Calculated properties

We ran PBE on a two-dimensional structure of WTe2 (No. 31) (layer count 1) (remark: doubtful: the k-mesh, or the interpolation on it, may be too coarse) and found that its density of states within about 0.2 eV of the Fermi level is 0.174 states/eV per atom.
We ran PBE on a (100)-oriented surface of MnFePdNi (No. 40) (6.5 Å thick layer) and found that its magnetic moment is 2.0 μB per atom.
We ran r²SCAN+rVV10 on a sheet of delta-GaSe (P63mc) (2 layers) and found that its ionization energy is 5.7 eV. Experiment gives GaSe (phase not stated) an ionisation energy of 5.4 eV.
When a two-dimensional structure of GaS (No. 160) (layer count 1) is calculated with r²SCAN+D3(BJ), the electron affinity is 3.7 eV.
When Co substituting for Pd in Cs4PdPtC4 (P-3m1) (1 in 4) is calculated with optB88-vdW (remark: doubtful), the net spin moment of the cell is 1 μB.
When a neutral Cd antisite on the As site (Cd(As)) in Pd5CdAs (No. 123) (28-atom cell, chemical potentials of the pure elements) is calculated with PET-MAD-S 1.6 (machine-learned potential), the formation energy is 1.9 eV.
We ran rVV10 on WTi3Se5S3 (No. 156) and found that its density is 5.331 g/cm³, its mean distance to the nearest neighbour is 2.535 Å, its lattice constant a is 3.419 Å, its lattice constant c is 25.18 Å and its mean distance from S to its 3 nearest neighbours is 2.477 Å.
When a (10-10)-oriented surface of cinnabar-type HgTe (17.8 Å thick layer) is calculated with PBE, the ionization energy is 5.0 eV. As measured, HgTe (F-43m) has an ionisation energy of 5.5 eV (photoelectric threshold).
When a two-dimensional structure of SnPtS4 (No. 10) (2-layer slab) is calculated with LDA, the calculated band gap is 1.2 eV.
We ran rigid-ion Morse (force field) on a (110)-oriented surface of rock salt NiO (7.4 Å thick layer) (remark: not the ground state) and found that its surface energy is 2.1 J/m².
When the neutral O self-interstitial (O(i)) in calcite-type MnCO3 (calculated in a cell of 40 atoms) is calculated with PBE+U, the net spin moment of the cell is 0.000 μB and the largest spin moment on one atom is 4.688 μB.
We ran PBE on InGaAl4B2P8 (Pm) and found that its volume is 19 Å³ per atom.
We ran PBEsol on a (010)-oriented surface of CrCoCu (No. 44) (8.7 Å thick layer) (remark: doubtful) and found that its mean distance to the nearest neighbour is 2.394 Å, its distance between the film's outermost nuclei is 7.275 Å and its shortest distance between two atoms is 2.322 Å.
We ran r2SCAN on a (111)-oriented surface of fcc Al (11.5 Å thick layer) and found that its mean distance to the nearest neighbour is 2.825 Å, its distance between the film's outermost nuclei is 9.341 Å and its shortest distance between two atoms is 2.825 Å.
We ran HSE06@PBE on a (010)-oriented surface of LiNO2 (No. 44) (12.9 Å thick layer) and found that its ionization energy is 8.3 eV.
When the (101) surface of NiS (P42/mmc) (14.2 Å film) is calculated with SCAN, the work function is 5.6 eV.
When a (11-20)-oriented surface of ilmenite MgSnO3 (5.3 Å thick layer) is calculated with revPBE+D3(BJ), the calculated smallest direct gap is 2.096 eV.
We ran PBEsol on a (100)-oriented surface of Ca3Hg2 (No. 127) (4.2 Å thick layer) and found that its mean distance to the nearest neighbour is 3.064 Å, its distance between the film's outermost nuclei is 2.781 Å and its shortest distance between two atoms is 3.036 Å.
When In2AlGaP4 (No. 8) is calculated with GFN1-xTB (tight binding), the bulk modulus is 71 GPa.
When a (100)-oriented surface of β-Ga2O3 (12.1 Å thick layer) is calculated with r²SCAN+D3(BJ), the electron affinity is 4.8 eV. As measured, it has an electron affinity of 4 eV (single crystal, (100) face, photoemission spectroscopy).
We ran PBEsol on a film, in (0001) orientation, of Ce2O3 (thickness t ≈ 12 Å) and found that its magnetic moment is 0.4 μB per atom.
When a neutral Se antisite on the Mo site (Se(Mo)) in NbMoSe2S2 (No. 156) (24-atom cell, chemical potentials of the pure elements) is calculated with PET-OMAD-S (machine-learned potential) (remark: doubtful: it includes the strain energy of another functional's geometry), the formation energy is 4.8 eV.
When Sb2S3 (C2/m) is calculated with HSE06@PBE, the calculated band gap is 1.4 eV. When Sb2S3 (orthorhombic) is measured, the band gap is 1.7 eV (0 K, approximate).
When a film, in (110) orientation, of RuTi (approximately 9 Å thick, with Nb on the outermost Ti sites) is calculated with PBEsol, the density of states within about 0.2 eV of the Fermi level is 0.618 states/eV per atom.
When Ti3NiSi4 (No. 6) is calculated with PBEsol, the density of states within about 0.4 eV of the Fermi level is 0.517 states/eV per atom.
When the (010) surface of ZnSnAsP (Cc) (8.1 Å film) is calculated with PBEsol, the electron affinity is 4.5 eV.
We ran BLYP on NiAs-type PtSn and found that its density of states within about 0.4 eV of the Fermi level is 0.400 states/eV per atom.
When ordered Ga0.5Al0.5N (No. 31) is calculated with LDA (remark: doubtful: it includes the strain energy of another functional's geometry), the formation energy is -1.3 eV per atom.
When a sheet of SnTe5 is calculated with PBE, the formation energy is 0.1 eV per atom.
When a (11-20)-oriented surface of LaY3O6 (No. 156) (7.4 Å thick layer) is calculated with HSE06+D3(BJ), the calculated smallest direct gap is 3.975 eV.
When the (001) surface of stishovite (SiO2) (P42/mnm) (6.7 Å film) is calculated with non-SCC DFTB (tight binding), the surface energy is 2.4 J/m². As measured, SiO2 (amorphous) has a mean surface energy of 0.26 J/m² (siloxane (Si-O-Si) surface).
When the (010) surface of HfSnO4 (Cmmm) (10.3 Å film) is calculated with PBE, the surface energy is 1.2 J/m².